## Ba8PbW16O51(TeO3)7 in #8
r²SCAN results
cell volume per atom: 14.9 Å³ per atom

## Pb2Lu2O7 in Fd-3m
r²SCAN results
cell volume per atom: 13.4 Å³ per atom

## cobalt titanium trioxide in #155
r²SCAN results
cell volume per atom: 10.2 Å³ per atom
measured: CoTiO3 (R-3): volume 10.27 Å³/atom (diffraction)

## indium gallium antimonide (In2GaSb3) in #119
r²SCAN+rVV10 results
cell volume per atom: 32.5 Å³ per atom

## Ag16Mg7BeGe8O32 in #82, nonmagnetic calculation
r²SCAN results
cell volume per atom: 13.5 Å³ per atom

## intermetallic LuCuSn in #186
r²SCAN results
cell volume per atom: 20.4 Å³ per atom

## ScVO4 in P2/c
HSE results
cell volume per atom: 10.2 Å³ per atom
measured: ScVO4 (I41/amd): volume 11.72 Å³/atom (diffraction)

## Fe2Co3Ge in Cmmm
r²SCAN results
cell volume per atom: 11.6 Å³ per atom